Calculated properties

Compound, Symmetry, Case, measured, Theory, Remark, Result
CaGa₂Al₂, #12, -, -, SevenNet-l3i5 (machine-learned potential), -, ΔH_f -0.3 eV per atom
rhombohedral Sb, -, -, "volume = 29.99 Å³/atom (78 K, diffraction)", RPBE, -, atomic volume 33 Å³ per atom
MgSiO₃, #44, -, MgSiO3 (phase not stated): density = 3.192 g/cm³ (298 K), r2SCAN, -, ρ 3.881 g cm⁻³; mean nearest-neighbour distance 1.808 Å; a 2.794 Å; cell parameter along the b axis 10.56 Å; unit-cell parameter c 5.826 Å; mean bond length between the Mg site and its 4 nearest neighbours 2.023 Å
MnFePt₆, #123, -, -, PBE, -, magnetization M 1.1 μ_B/atom
Cs2InBiBrCl5, I4mm, -0.75% uniaxial strain along [001], -, PBE, -, reciprocal of the direction-averaged inverse hole effective mass 0.176 m₀; E(ε) − E(0) 0.245 meV/atom; uniaxial tensile stress (negative in compression) -0.207 GPa
PtCoPd, Imm2, -, -, PET-OMat-S (machine-learned potential), -, K_0 175 GPa
In2PAs, Pmn21, -, -, PBE, -, maximum first-shell In–neighbour separation r_max 2.669 Å
Ba₃HfSn₂O₉, #164, -, -, SevenNet-l3i5 (machine-learned potential), -, C44 93.31 GPa
ordered In₀.₂₅Ga₀.₂₅Al₀.₅N, #156, -, -, LAK, -, electron effective mass m* 0.26 m₀
Pb₃P₂As₄Cl₄, #156, at 2 gigapascals, -, LDA, -, atomic volume 23 Å³ per atom
GaTaC2, P63mc, -, -, RPBE, -, atomic volume 14 Å³ per atom
wurtz-stannite Li₂CdSnS₄, -, under biaxial strain of +1.2% in the (001) plane, -, LDA, -, reciprocal of the direction-averaged inverse hole effective mass 0.568 m₀
TaMoSSe₃, #156, under biaxial strain of +1% in the (0001) plane, -, r2SCAN+rVV10, -, mean density of states in a window of roughly ±0.2 eV centred on E_F 0.421 states/eV per atom
KScSn₂O₆, #25, -, -, r2SCAN, -, electron effective mass m* 0.32 m₀
rutile (TiO₂), -, under biaxial strain of +0.75% in the (001) plane, "unstrained TiO2 (rutile, P42/mnm): highest zone-centre phonon = 826 cm⁻¹ (Raman-active B2g mode)", PBE, without LO-TO splitting, maximum zone-center phonon frequency (no LO-TO splitting) 763 cm^-1
B2 TiRu, -, -, -, PBEsol, -, mean density of states in a window of roughly ±0.2 eV centred on E_F 0.262 states/eV per atom; mean Fermi velocity ⟨v_F⟩ 6.906 10⁵ m/s; polarization-averaged intraband plasma energy 4.975 eV; orientation-averaged ρλ product 14.51 10⁻¹⁶ Ω m²
BiSbI₆, -, "nanosheet, in-plane ε_xx = ε_yy = +0.8%", -, HSE06, -, conduction band minimum below the vacuum level 3.8 eV
ZrTi₂Ni₉, #166, -, -, PBE, -, atomic volume 12 Å³ per atom
PtNiGe, #194, -, -, PBE, -, theoretical band gap 0.0 eV
InGa₂PBi₂, #119, "under uniaxial strain of +2% in the [100] direction, other dimensions fixed", -, PBEsol, -, mean density of states in a window of roughly ±0.2 eV centred on E_F 0.158 states/eV per atom; E(ε) − E(0) 2.233 meV/atom; uniaxial tensile stress (negative in compression) 1.327 GPa
cubic perovskite CsCdF₃, -, +2% biaxial (001) strain at constant perpendicular cell length, -, revPBE, -, theoretical band gap 3.5 eV
W₆Mo, #69, under biaxial strain of +1% in the (010) plane, -, PBE, -, atomic volume 16 Å³ per atom
Na₂LiAsO₄, #187, -, -, revPBE, -, atomic volume 13 Å³ per atom
Ti₃Ru₂Al₃, #25, -1.6% [100] uniaxial strain, -, PBE, -, theoretical band gap 0.0 eV